Calculated properties

## Bi₂PtO₄ [No. 130], (101)-oriented surface
r2SCAN results
surface energy: 0.47 J/m²

## Y₂Ru [No. 58]
r2SCAN results
net magnetic moment: 0.00 μB per atom

## Y₃Pd₂₀Ge₆ [No. 225]
r2SCAN results
mean surface energy of the equilibrium shape: 1.26 J/m²
flatness of the equilibrium shape: 1
elongation of the equilibrium shape: 1
sphericity of the equilibrium shape: 0.92
formation energy of a 5 nm particle: -0.509 eV per atom

## Ta₂Bi₂N [No. 164]
r2SCAN results
shear modulus: 17 GPa
Young's modulus: 45 GPa

## Ca₄Bi₂O [No. 62]
HSE06 results
computed least direct gap: 1.46 eV

## Ba₂SrMgTa₂O₉ [No. 194]
a hybrid's calculation of manganese's light (HSE06 ΔSCF on r²SCAN+U's structure, scaled to measurement) results
energy of Mn²⁺'s emission: 1.62 eV

## CsTa₁₄W₂₀Sb₄ [No. 123]
r2SCAN results
volume: 19.0 Å³ per atom

## NiVO₃ [No. 63]
r2SCAN results
computed least direct gap: 1.00 eV

## Li₃Zr₁₆Zn₂₉ [No. 155]
r2SCAN results
bulk modulus: 105 GPa

## Tb₅Ag₂Sb [No. 140], (100)-oriented surface
r²SCAN+rVV10 results
work function: 3.23 eV

## NaV8S10 [Pm]
r2SCAN results
shear modulus: 34 GPa
Young's modulus: 84 GPa

## SiO₂ [No. 72], (013)-oriented surface
r2SCAN results
surface energy: 1.83 J/m²
measured: SiO2 (phase not stated): mean surface energy 0.2577 J/m² (powder, filler surface in air, sum of dispersion and polar components, gravimetric wetting measurement)